DFT results

SrGaTaO5 (C2/c) was studied in HSE, where its calculated Eg^dir equals 5.31 eV.

As measured, ZrGeTe (P4/nmm) has a volume of 21.42 Å³/atom (diffraction). Within rev-vdW-DF2, ZrGeTe (P4/nmm) is found to have a cell volume per atom of 21.7 Å³ per atom.